Simulation summary

Within rSCAN, WMo3Te8 (space group P-6m2, hexagonal) is found to have a calculated minimum vertical band gap of 0.898 eV.

When Y2O3 (Ia-3) is measured, the volume is 14.87 Å³/atom (diffraction). Within GGA-PBE, yttrium oxide (Y2O3) (space group Pbcn, orthorhombic) is found to have a volume per atom of 14.3 Å³/atom.

Within PBE+U, MnP2O7 (space group P21, monoclinic) is found to have a heat of formation of -2.39 eV atom⁻¹.

Experimentally, InGaP2 (alloy, F-43m) at ambient pressure has a band gap of 1.9 eV (295 K). InGaP2 (space group P3m1, trigonal) (at 6 GPa) was studied in PBE+SOC, where its calculated bandgap energy equals 0.99 eV.

LaLuSi2O7 (space group C2, monoclinic) (+6.75% shear strain between [100] and [010]) was studied in GGA-PBE, where its strain energy Es equals 8.059 meV atom⁻¹ and its stress in shear equals 2.781 GPa.

In the lab, Ta (Im-3m) shows a C44 of 82.5 GPa (single crystal, 293 K, adiabatic), a Poisson's ratio of 0.35 (body-centered cubic), a longitudinal speed of sound of 4.146 km/s (bcc, zero-pressure term of linear pressure relation), a transverse speed of sound of 2.03 km/s and a Debye temperature of 245 K (bcc, calorimetric, approximate). tantalum (Ta) (space group Im-3m, cubic) was studied in WC, where its stiffness matrix element C44 equals 78.67 GPa, its Poisson's ratio (Voigt–Reuss–Hill average) equals 0.349, its speed of sound (longitudinal, polycrystalline) equals 4.219 km/s, its isotropic aggregate VS equals 2.033 km/s and its Debye temperature from elastic wave velocities equals 260.7 K.

CoPtSi2 (space group P21) (+2.25% biaxial strain in the (010) plane) was studied in GGA-PBEsol, where its cell parameter a equals 4.661 Å, its length of lattice vector b equals 4.515 Å, its lattice parameter c equals 4.831 Å, its density equals 10.14 g/cm3, its ⟨dNN⟩ equals 2.363 Å and its shortest Si–neighbor distance in the first coordination shell equals 2.326 Å.

Within HSE06@PBE, an ultrathin sheet of Hf3S5Te (+3% biaxial strain in its plane) is found to have an electron affinity (EA) of 4.43 eV.